First-principles data

When ordered inverse spinel magnesium indium oxide [P4₁22] is calculated with HSE06, the theoretical minimum direct energy gap is 3.07 eV. We ran revTPSS on Nb5Re3 [Im-3m] and found that its magnetization M is 0.00 μB per atom. We ran r2SCAN on a (001)-oriented tetragonal MgCd₂BeS₄ surface [I4̄] and found that its surface energy γ is 0.77 J m-2. We ran r2SCAN on trirutile nickel tantalate and found that its magnetization M is 0.00 μB per atom. We ran PBEsol on hR24-tungsten triboride [R3̄m] and found that its volume per atom is 9.1 Å³/atom. We ran r2SCAN+rVV10 on rhombohedral PbMgSe₂ [R3̄m] and found that its K0 is 60 GPa. When monoclinic Nb₃O₇ [P2₁/m] is calculated with r2SCAN+rVV10, the D_calc is 5.11 g/cm^3, the E_compound − E_competing phases is 87 meV per atom, the cohesive energy per atom is 6.84 eV per atom and the density of states at the Fermi level is 0.18 per eV per atom. When tetragonal CsTa₁₄Nb₄W₁₆S₄ [P4/mmm] is calculated with r2SCAN, the ECS flatness is 8.84 and the weighted surface energy of the Wulff shape is 0.65 J m-2. We ran r2SCAN on A15 Nb3Ge [Pm-3n] (remark: the magnetic order is undecided) and found that its largest atom-resolved magnetic moment is 0.09 μB, its magnetisation μ0M is 0.09 T, its magnitude of the spin polarisation of the Fermi-level density of states is 9 % and its magnetic energy difference ΔE = E_other − EFM (lowest-energy other order) is 1 meV per magnetic atom. We ran r2SCAN on orthorhombic Hf₃S₄ [Cmmm] and found that its formation enthalpy is -1.64 eV per atom. We ran r2SCAN+rVV10 on hexagonal CsNi₁₂Ge₄Te₈ [P6̄m2] and found that its weighted surface energy of the Wulff shape is 0.34 J m-2, its fraction of the Wulff shape covered by the predominant {hkl} family is 57 %, its ECS flatness is 3.95, its elongation ratio of the Wulff shape is 1, its sphericity Ψ of the equilibrium particle shape is 0.71 and its formation energy at a particle size of 5 nm is -0.202 eV per atom. When Mo2CoAs3 [P63/mmc] is calculated with r2SCAN, the K0 is 183 GPa. We ran r2SCAN+U on orthorhombic InMoO₄ [Cmmm] and found that its shear modulus is 88 GPa and its tensile modulus is 232 GPa. We ran r2SCAN on trigonal Cs₃RbSc₁₂Hf₈N₂₄ [P3̄m1] (remark: with most of the surface rearranged) and found that its weighted surface energy of the Wulff shape is 1.27 J m-2, its ECS flatness is 1, its elongation ratio of the Wulff shape is 1.09 and its formation energy at a particle size of 5 nm is -1.675 eV per atom. We ran r2SCAN on NaCl-type cerium nitride (without spin polarization) and found that its K0 is 161 GPa. In experiments on CeN (Fm-3m), the bulk modulus is 135.2 GPa (powder, angle-dispersive synchrotron XRD in diamond anvil cell). We ran DD-RSH-CAM, as a correction to r2SCAN on the (10-14) surface of YSc(BO3)2 [R-3] (remark: about 0.9 eV more on a face of like energy) and found that its ionization energy (IE) calculated with the DD-RSH-CAM hybrid functional is 9.22 eV and its EA (DD-RSH-CAM) is 0.37 eV. When Hf3GaGe4Te [I-4m2] is calculated with r2SCAN+rVV10, the volume per atom is 19.0 Å³/atom. When A15 Nb₃Au is calculated with r2SCAN (remark: the magnetic order is undecided), the magnetization M is 0.17 μB per atom. We ran r2SCAN on orthorhombic YbNiInGa [Pnma] and found that its formation enthalpy is -0.52 eV per atom. We ran r2SCAN on monoclinic InGaW₆Te₆ [Pm] and found that its shear modulus is 21 GPa and its tensile modulus is 51 GPa. When orthorhombic Hf₂Si₃S [Cmcm] is calculated with r2SCAN, the volume per atom is 16.4 Å³/atom. When hexagonal zirconium diselenide [P6₃/mmc] is calculated with HSE06, the theoretical band gap Eg is 0.62 eV. Experimentally, ZrSe2 (P-3m1) has a band gap of 1.18 eV. When a (100)-oriented nickel orthosilicate olivine surface is calculated with r2SCAN, the ionization potential (IP) is 5.21 eV. When orthorhombic AgNiF₃ [Pnma] is calculated with r2SCAN, the volume per atom is 12.0 Å³/atom.